Simulation summary

| Crystal | Space group | System | Theory | Volume [Å³ per atom] | observed |
|---|---|---|---|---|---|
| TaN | P63mc | at a pressure of 8 GPa | GGA-PBE | 13 | TaN (P6/mmm) at ambient pressure: volume = 11.28 Å³/atom (diffraction) |
| WSSe | R3m | - | optB88-vdW | 20 | - |
| Ni3Sc2C6 | Cmmm | - | GGA-PBE | 9 | - |
| Nb2ZrC | P63/mmc | - | GGA-PBE | 16 | - |
| Hg2STe | P-4m2 | - | Stillinger-Weber (force field) | 29 | - |
| MoPdS4 | Imma | - | GGA-PBEsol | 19 | - |
| double perovskite NbYBa2O6 | - | - | PW91 | 15 | volume = 14.99 Å³/atom (diffraction) |
| MnCrCl6 | R3 | - | rev-vdW-DF2 | 22 | - |
| ZnHgSeTe | P3m1 | - | PBE+D3(BJ) | 29 | - |
| AlGa2ScN4 | P-42m | - | PET-OMAD-S (machine-learned potential) | 12 | - |
| SnLaLi2 | Fm-3m | - | RPBE+D3 | 22 | - |
| AlInAsSb | R3m | - | SCAN | 29 | - |
| V2O5 | I4/mmm | - | r²SCAN | 15 | V2O5 (Pmmn): volume = 12.65 Å³/atom (diffraction) |
| Nb2Cr2CN | P4mm | -3% uniaxial strain along [100] | GGA-PBEsol | 11 | - |
| Cd2ReDy4Li | R-3m | - | GGA-PBEsol | 23 | - |
| AlInSc5N7 | Cm | - | GGA-PBEsol | 11 | - |